1. orthorhombic Zn2PN3 in Cmc21, ε_[100] = -1%, uniaxial: r²SCAN lowest zone-center optical phonon frequency (negative if imaginary) 130.8 cm-1, average ε∞ 5.018, direction-averaged n(0) 2.240
2. rhombohedral RbLuTe2 in R-3m, with the lattice vectors of CsLuTe2: HSE12s theoretical band gap Eg 2.12 eV
3. Ba2ZnAgN in P4/mmm: r²SCAN electronic density of states near the Fermi level (within about 0.2 eV) 0.609 states/eV per atom, direction-averaged ωp 4.597 eV, ab-plane unscreened plasma frequency 3.888 eV, bare c-axis plasma frequency ωp,c 5.759 eV, direction-averaged ρλ 14.27 10⁻¹⁶ Ω m², ρλ figure of merit for basal-plane transport 19.31 10⁻¹⁶ Ω m²
4. δ′-NbN, ε_[0001] = +1.6%, uniaxial: r²SCAN lowest zone-center optical phonon frequency (negative if imaginary) 174.2 cm-1, e-ph resistivity at 300 K (I ∥ ab) 22.49 μΩ-cm, c-axis electron-phonon resistivity at 300 K 17.61 μΩ-cm, EPC constant λ 0.176, electron MFP at 300 K 15.25 nm; vs experiment: unstrained NbN (Fm-3m): electron–phonon coupling constant 0.906 (by McMillan's formula); unstrained NbN (fcc, Fm-3m): resistivity 78 μΩ cm; unstrained NbN (δ, cubic, B1 (rock-salt), Fm-3m): resistivity 60 μΩ cm
5. orthorhombic In3B2As5 in Imm2: PET-MAD-S 1.6 (machine-learned potential) highest Γ-point phonon frequency of the simulation cell 581.0 cm-1
6. monoclinic FrAu2CuSe2 in C2/m: GGA-PBEsol volume per atom 30.7 Å³/atom
7. YScN2 in P3m1: r2SCAN+SOC theoretical band gap Eg 0.39 eV
8. rhombohedral Mg2NBr in R-3m: PET-OMat-S+D3(BJ) (machine-learned potential) (remark: without LO-TO splitting) ω_max(Γ) 441 cm-1